barium strontium chloride (Ba2SrCl6) [P-62m], +4.5% shear deformation between [1-100] and [0001] by DFT (PBEsol) -> calculated electronic band gap 4.17 eV
SnPt2SSe5 [P3m1] by optB88-vdW -> V/N 23.3 Å³ per atom
indium gallium arsenide (InGaAs2) [Cmmm] by HSE06 hybrid DFT (remark: doubtful: it includes the strain energy of another functional's geometry) -> enthalpy of mixing ΔH_mix from the P42/mnm end members InAs and GaAs 13.80 meV atom⁻¹
intermetallic Cu3Ga2Al [P4/mmm] by DFT (PBEsol) -> unscreened plasma energy averaged over polarisation directions 8.187 eV, ω_p (basal plane) 9.199 eV, free-carrier plasma energy in the c direction 5.644 eV, orientation-averaged ρλ product 8.905 10⁻¹⁶ Ω m², resistivity–mean free path product in the basal plane 7.211 10⁻¹⁶ Ω m², ρ × λ parallel to the c axis 16.80 10⁻¹⁶ Ω m²
B4 magnesium selenide, (10-10) biaxial strain, ε = +1.2% by RS-DDH -> calculated min. direct gap 4.027 eV; vs lab value: unstrained MgSe (zincblende, F-43m): band gap 4.0 eV
intermetallic HfRhCuAl [F-43m] by DFT (PBEsol) -> K_0 173 GPa
TiCu2Al [P4mm] by DFT (PBEsol) -> c13 133.0 GPa, c33 145.2 GPa, c44 104.1 GPa, unscreened plasma energy averaged over polarisation directions 4.507 eV, ω_p (basal plane) 4.378 eV, free-carrier plasma energy in the c direction 4.753 eV
iron tin germanide (Fe6SnGe) [P4/mmm], lattice fixed to that of Fe6AlGe by DFT-LDA -> net spin moment 1.36 Bohr magnetons per atom
MoAlB4 [P6/mmm] by MACE-MPA-0 (machine-learned potential) (remark: without LO-TO splitting) -> highest Γ-point phonon frequency 843 1/cm
cesium thallium niobium telluride (CsTl2NbTe4) [I-42m] by mBEEF -> ΔE_f -0.59 eV/atom
tantalum vanadium molybdenum selenide (TaV2MoSe6) [R3], P = 5 GPa by TASK (remark: doubtful) -> maximum site-projected spin moment 2.456 μ_B
Al8NP7 [P-4m2] by MS1 -> hole effective mass m_h* harmonically averaged over directions 0.526 m_e
intermetallic Zn2ScPd2 [C2/m] by HSE12 (remark: without LO-TO splitting) -> highest Γ-point phonon frequency 229 1/cm
HfTiTaPd [P4mm] by AM05+SOC (remark: doubtful: it includes the strain energy of another functional's geometry) -> ΔE_f -0.32 eV/atom
CSi9 [Imm2] by r2SCAN meta-GGA -> K_0 107 GPa
intermetallic RhCu2Ag2 [C2/m] by OFR2 -> ΔE_f 0.17 eV/atom
AlPO4 [P21] by HSE06 hybrid DFT -> lowest optical phonon frequency at Γ (imaginary shown as negative) 26.73 1/cm
Sn2Ge4Se2TeS3 [Cm] by r2SCAN meta-GGA (remark: doubtful: it relaxed to a cell whose proportions differ from the given one's by over 8%) -> G_VRH 14.67 GPa, VRH Young's modulus 37.46 GPa, ω_max(Γ) of the simulation cell 268.1 1/cm, enthalpy of mixing ΔH_mix from the P3m1 end members SnGe2SeTe2 and SnGe2SeS2 16.32 meV atom⁻¹, VRH Poisson's ratio 0.277, polycrystalline longitudinal sound velocity 3.067 km s⁻¹
HgSc2Se4 [P-42m] by PET-OMat-S (machine-learned potential) -> V/N 30.6 Å³ per atom
manganese iron silicide (MnFe2Si) [Fm-3m], ε_[001] = +0.75%, uniaxial by HSE06 hybrid DFT (remark: doubtful) -> V/N 12.1 Å³ per atom; vs lab value: unstrained MnFe2Si (Fm-3m): volume 10.92 Å³/atom (diffraction)
CuPbSeTe [Amm2] by HISS -> calculated electronic band gap 0.00 eV
tantalum vanadium nitride (TaVN) [P31m] by r2SCAN-L -> V/N 12.0 Å³ per atom
indium(III) antimonide [Cmcm], (010) biaxial strain, ε = +1.2% by DFT-LDA -> electronic density of states near the Fermi level (within about 0.4 eV) 0.430 states/eV per atom
AuIrS2 [R-3m] by r2SCAN meta-GGA -> ΔE_f -0.44 eV/atom
RhPt [R-3m] by OFR2 -> electronic density of states near the Fermi level (within about 0.2 eV) 1.663 states/eV per atom, mean magnitude of the group velocity on the Fermi surface 4.279 10⁵ m/s
intermetallic NbZn [P4/mmm] by HSE06 hybrid DFT -> lowest optical phonon frequency at Γ (imaginary shown as negative) 181.7 1/cm
ScTiAl6 [Fm-3m] by TM -> V/N 16.1 Å³ per atom
Zn2Sn2AsBi2Sb [P1] by HISS -> enthalpy of mixing ΔH_mix from the C2 end members Zn2Sn2AsSb3 and Zn2Sn2AsBi3 -0.239 meV atom⁻¹
sodium lithium telluride (Na7LiTe4) [P-43m] by DFT (PBEsol) -> m_e* 0.21 m_e
lithium hexafluoroantimonate(V) [Fm-3m] by r2SCAN meta-GGA -> V/N 14.9 Å³ per atom
intermetallic ScZrRuRh [F-43m] by HSE06 hybrid DFT -> electronic density of states near the Fermi level (within about 0.2 eV) 0.223 states/eV per atom
Ba2ZnH6 [P-3m1], -1.2% biaxial strain in the (0001) plane by optB88-vdW -> calculated electronic band gap 1.70 eV